Calculated properties

According to PET-OMAD-S (machine-learned potential), AuCu3-type ScIn3 has a polycrystalline longitudinal elastic wave velocity vl of 3.657 km s⁻¹, a transverse wave speed cT in a polycrystalline solid of 1.899 km s⁻¹ and a Debye temperature derived from elastic moduli of 225.9 K. At the PBEsol level, antiperovskite Sc3BPb shows a polycrystalline longitudinal elastic wave velocity vl of 5.504 km s⁻¹, a transverse wave speed cT in a polycrystalline solid of 3.455 km s⁻¹ and a Debye temperature derived from elastic moduli of 418.2 K. At the PBEsol level, Rb4IBr3 in Pm-3m shows a polycrystalline longitudinal elastic wave velocity vl of 2.489 km s⁻¹, a transverse wave speed cT in a polycrystalline solid of 1.359 km s⁻¹ and a Debye temperature derived from elastic moduli of 129.4 K. At the PBEsol level, rock salt calcium sulphide in Fm-3m (biaxially strained by +0.8% in the (001) plane) shows a polycrystalline longitudinal elastic wave velocity vl of 6.530 km s⁻¹, a transverse wave speed cT in a polycrystalline solid of 3.929 km s⁻¹ and a Debye temperature derived from elastic moduli of 457.4 K. According to PET-OMAD-S (machine-learned potential), AlIn3Sb4 in P-43m has a polycrystalline longitudinal elastic wave velocity vl of 3.630 km s⁻¹, a transverse wave speed cT in a polycrystalline solid of 2.011 km s⁻¹ and a Debye temperature derived from elastic moduli of 207.8 K. In the lab, PbS (Fm-3m) shows a longitudinal speed of sound of 3450 m/s, or 3.45 km/s (300 K, ultrasonic pulse-echo), a transverse speed of sound of 2.05 km/s (from the shear modulus and density) and a Debye temperature of 229 K (rock salt, 300 K). According to LDA, galena (PbS) in Fm-3m has a polycrystalline longitudinal elastic wave velocity vl of 3.742 km s⁻¹, a transverse wave speed cT in a polycrystalline solid of 2.092 km s⁻¹ and a Debye temperature derived from elastic moduli of 237.4 K. According to PET-OMAD-S (machine-learned potential), MoRuSi in F-43m has a polycrystalline longitudinal elastic wave velocity vl of 6.430 km s⁻¹, a transverse wave speed cT in a polycrystalline solid of 3.096 km s⁻¹ and a Debye temperature derived from elastic moduli of 412.5 K. According to PET-OMAD-S (machine-learned potential), W3Ni in Pm-3m has a polycrystalline longitudinal elastic wave velocity vl of 4.285 km s⁻¹, a transverse wave speed cT in a polycrystalline solid of 1.996 km s⁻¹ and a Debye temperature derived from elastic moduli of 274.9 K.